First-principles data

* LuNi₄Au (F4̄3m): DFT (r2SCAN) Lu local moment -0.06 μB, Ni local moment 0.39 μB
* FeCuSb (P4/nmm): DFT (r2SCAN) Fe local moment 2.82 μB, Sb local moment -0.06 μB [measured: ordered moment = 1.5 μB (for Fe, neutron powder diffraction)]